Simulation summary

crystal & symmetry & system & expt. & method & theoretical energy gap [eV] \\
\hline
Lu$_{12}$AuTa$_3$O$_{26}$(O$_2$) & #3 & - & - & r2SCANh & 2.0 \\
Zn2SnO4 & R-3 & - & - & DFT-HSE06 & 2.9 \\
BaLaPd$_2$ & #59 & - & - & DFT-r2SCAN & 0.0 \\
Ag8BeV7F48 & C2/m & - & - & DFT-r2SCAN & 0.0 \\
Ti5TaPd8 & Pmmm & - & - & DFT-r2SCAN & 0.0 \\
NiTiF8 & C2/c & - & - & DFT-HSE06 & 3.5 \\
Ta4NbC5 & P-3m1 & - & - & DFT-r2SCAN & 0.0 \\
kyawthuite (BiSbO$_4$) & - & - & - & DFT-HSE06 & 4.3 \\
Sr2P2S6 & P21/c & start: r²SCAN & - & GW (G₀W₀@r2SCAN) & 5.0 \\
In$_{15}$Sn$_{16}$SbO$_{56}$ & #166 & - & - & DFT-r2SCAN & 1.0 \\
Mg$_7$TiO$_9$ & #149 & - & - & DFT-HSE06 & 5.0 \\
CaSiN$_2$ & #19 & - & CaSiN2 (Pbca): optical gap = 4.5 eV (at an unstated temperature, by diffuse reflectance) & HSEsol & 4.6 \\